{"compound": "Co3GaSc2", "space_group": "No. 166", "system": "at 5 GPa", "method": "r2SCAN+SOC", "volume [Å3/atom]": 13.4}
{"compound": "GeMg3Se4", "space_group": "No. 121", "method": "rMS-RPBEl", "volume [Å3/atom]": 28.5}
{"compound": "SeZn", "space_group": "No. 136", "method": "PBEsol+D3(BJ)", "volume [Å3/atom]": 22.8, "measured": "SeZn (F-43m): volume 22.76 Å³/atom (diffraction)"}
{"compound": "CuSnZr", "space_group": "No. 187", "method": "rev-vdW-DF2", "volume [Å3/atom]": 18.8}